Computed values

crystal & symmetry & functional & result & experiment \\
\hline
rock-salt HgS & Fm-3m & HISS & band gap calculated with HISS 0.00 eV & HgS (α (trigonal)): band gap 2.0 eV \\
zinc-blende AlAs & F-43m & HISS & band gap calculated with HISS 2.38 eV; theoretical E_g^dir − E_g (HISS) 1.03 eV & band gap 2.16 eV (298 K) \\
MgBe2Se3 & Cmc21 & HISS & band gap calculated with HISS 4.78 eV; theoretical E_g^dir − E_g (HISS) 0.07 eV & - \\
HgO & I4/mmm & HISS & band gap calculated with HISS 0.00 eV & HgO (Pnma): band gap 1.9 eV (powder) \\
chalcopyrite AgAlSe2 & - & HISS & band gap calculated with HISS 2.79 eV; theoretical E_g^dir − E_g (HISS) 0.00 eV & band gap 2.55 eV \\
ordered Mg0.5Cd0.5Se & P-4m2 & HISS & band gap calculated with HISS 2.86 eV; theoretical E_g^dir − E_g (HISS) 0.00 eV & - \\
ZnBeSi2N4 & I-4 & HISS & band gap calculated with HISS 5.54 eV; theoretical E_g^dir − E_g (HISS) 0.16 eV & - \\
BaGa2SiSe6 & P1 & HISS & band gap calculated with HISS 3.47 eV; theoretical E_g^dir − E_g (HISS) 0.20 eV & BaGa2SiSe6 (alloy, R3): band gap 2.88 eV \\
CuInSiTe4 & I-4 & HISS & band gap calculated with HISS 1.77 eV; theoretical E_g^dir − E_g (HISS) 0.35 eV & - \\
Li2ZnGeO4 & Pc & HISS & band gap calculated with HISS 6.06 eV; theoretical E_g^dir − E_g (HISS) 0.00 eV & - \\
defect chalcopyrite CdGa2S4 & I-4 & HISS & band gap calculated with HISS 3.82 eV; theoretical E_g^dir − E_g (HISS) 0.00 eV & band gap 3.44 eV (defect chalcopyrite, 298 K) \\
defect chalcopyrite CdAl2Te4 & - & HISS & band gap calculated with HISS 2.85 eV; theoretical E_g^dir − E_g (HISS) 0.00 eV & - \\
Zn2SiO4-III & Pnma & HISS & band gap calculated with HISS 5.71 eV; theoretical E_g^dir − E_g (HISS) 0.00 eV & Zn2SiO4 (willemite, R-3): band gap 5.4 eV \\
CuCd2GaSe4 & I-42m & HISS & band gap calculated with HISS 1.75 eV; theoretical E_g^dir − E_g (HISS) 0.00 eV & - \\
MgZnSe2 & P-4m2 & HISS & band gap calculated with HISS 3.39 eV; theoretical E_g^dir − E_g (HISS) 0.00 eV & - \\
CuMg2AlSe4 & I-4 & HISS & band gap calculated with HISS 3.29 eV; theoretical E_g^dir − E_g (HISS) 0.00 eV & - \\